Compound; Symmetry; Functional; E_f [eV/atom]; experiment
YGa; No. 63; GGA-PBE; -0.7; formation enthalpy = -140 kJ/mol (powder, high-temperature direct synthesis calorimetry)